At the revPBE level, a (100)-oriented ZrTiCoSi2 surface (space group No. 119) (7.5 Å film) shows a net magnetic moment μ of 0.16 μB/atom.
At the SevenNet-l3i5 (machine-learned potential) level, a (110)-oriented MnCoCuAl surface (space group No. 99) (8.3 Å film) (remark: not the ground state) shows an E_surf of 1.47 J/m2.
According to SevenNet-0 (machine-learned potential), the (100) surface of ZrTiSi2 (space group Pmn21) (5.6 Å film) has an E_surf of 1.76 J/m2.
At the DFT (LDA) level, the (100) surface of beta-Ga2O3 (space group C2/m) (17.9 Å film) (remark: doubtful: it includes the strain energy of another functional's geometry) shows an E_surf of 0.81 J/m2.
According to DFT-PBE, Si3GeO8 (space group No. 143) has a highest zone-center phonon frequency of the computed cell of 1194 cm^-1.
According to DFT-PBE, a (10-10)-oriented HfTa2C3 surface (space group No. 164) (11.0 Å film) has a work function Φ of 4.43 eV.
According to PBE+D3(BJ), the point defect Ge_Ga (site 2 of 2) in γ-gallium monoselenide (space group No. 160) (1 in 14) has a cell parameter a of 3.794 Å, a unit cell dimension c of 23.77 Å, an average nearest-neighbor distance at the 4-coordinate dopant site of 2.555 Å and a per-atom volume change ΔV/V_0 of 0.467 %.
At the PBE+D3(BJ) level, Ga2SeS (space group No. 12) shows a heat of formation of -0.64 eV per atom.
At the SCAN level, a (0001)-oriented 4H-germanium surface (13.1 Å film, hydrogen-capped) shows a computed minimum direct band gap of 0.405 eV.
At the DFT-PBEsol level, YMo4N5 (space group P4/mmm) shows a cell parameter a of 7.308 Å and a unit cell dimension c of 3.268 Å.
Measurements on SiO2 (P41212) find a volume of 14.11 Å³/atom (10 K, diffraction). According to Tersoff (force field), α-cristobalite silicon(IV) oxide (space group No. 92) has an atomic volume of 15.3 Å³/atom.
At the PBE+D3(BJ) level, TiMoS2Se2 (space group P-6m2) (remark: doubtful) shows a DOS within ~0.4 eV of E_F of 0.387 states/eV per atom.
According to PW91, the (11-20) surface of MnPdTe2 (space group P-3m1) (6.2 Å film) (remark: doubtful: it includes the strain energy of another functional's geometry) has an E_surf of 0.51 J/m2.
At the MACE-MPA-0 (machine-learned potential) level, Cs2AgInBr2Cl4 (space group No. 139) (remark: doubtful: the cell and its end members may not have kept one structure) shows an E_mix (ref. Cs2AgInBr6 and Cs2AgInCl6, both Fm-3m) of 5.901 meV per atom.
According to DFT (LDA), SiPb (space group No. 186) (remark: doubtful) has a DOS within ~0.2 eV of E_F of 0.097 states/eV per atom.
According to SevenNet-0 (machine-learned potential), the (110) surface of L10 CoNi (space group P4/mmm) (10.3 Å film) has an E_surf of 2.04 J/m2.
Measurements on RbCl (Fm-3m) find an electron affinity of 0.5 eV (film, photoelectric yield with synchrotron radiation). At the PBE+D3(BJ) level, the (001) surface of rock-salt RbCl (space group Fm-3m) (16.3 Å film) shows an E_vac − E_CBM of 1.18 eV.
At the optB88-vdW level, the (010) surface of C54 TiGe2 (space group Fddd) (10.8 Å film) (remark: doubtful: it includes the strain energy of another functional's geometry) shows an E_surf of 1.28 J/m2.
At the HSE06@PBE level, Cd2MgZnTe4 (space group No. 82) shows a computed band gap E_g of 1.81 eV.
At the DFT-PBEsol level, the point defect Mo_Fe (site 3 of 3) in Fe7Ru (space group No. 187) (1 in 21) (remark: doubtful) shows a DOS within ~0.4 eV of E_F of 1.214 states/eV per atom.
At the HSE06@PBE level, a sheet of SnPtS4 (space group P2/m) (2 layers) shows a computed band gap E_g of 2.03 eV.
According to DFT (LDA), the point defect Sn_In (next to 4 As) in In2Ga4P3As3 (space group No. 156) (1 in 6) (remark: doubtful) has a net spin magnetic moment per cell of 0.226 Bohr magnetons and a largest single-site spin moment (m_max) of 0.038 Bohr magnetons.
According to CHGNet 0.3.0+D3(BJ) (machine-learned potential), a sheet of WMoS4 (space group Pmmn) (2 layers) has a cleavage energy E_cl of 0.50 J/m2.
In experiments on Au (Fm-3m), the volume is 16.88 Å³/atom (293 K, diffraction). According to MACE-MPA-0 (machine-learned potential), bcc gold has an atomic volume of 18.2 Å³/atom.
At the GLLB-SC level, a two-dimensional (2D) nanosheet of MoSTe shows a computed band gap E_g of 1.43 eV.
According to PBE+D3(BJ), a (110)-oriented LiSi2N3 surface (space group No. 36) (13.7 Å film) has an ionization potential of 5.66 eV.
At the MEAM (force field) level, Fe2CoNi (space group No. 139) (remark: doubtful: it relaxed to a cell whose proportions differ from the given one's by over 8%) shows a bulk modulus B of 199 GPa.
At the PW91 level, a (110)-oriented CoFe3 surface (space group No. 123) (5.9 Å film) shows a DOS within ~0.2 eV of E_F of 0.855 states/eV per atom, an electron spin polarization in an energy window around E_F of -44.93 % and a largest single-site spin moment (m_max) of 2.781 Bohr magnetons.
At the vdW-DF-C09 level, Al2AsP (space group No. 115) shows an atomic volume of 22.2 Å³/atom.
According to DFT (r2SCAN), Ti2ZrCN2 (space group No. 107) has a heat of formation of -1.66 eV per atom.
According to SevenNet-0 (machine-learned potential), the point defect C_N (next to 2 Hf, 2 Ti and 2 Zr) in Hf2ZrTiN4 (space group No. 139) (1 in 16) has a substitutional energy of 1.27 eV.
According to SevenNet-l3i5 (machine-learned potential), Mn3FeRu2As3 (space group No. 38) (remark: doubtful: the cell and its end members may not have kept one structure) has an E_mix (ref. MnFeAs and MnRuAs, both P-62m) of -9.609 meV per atom.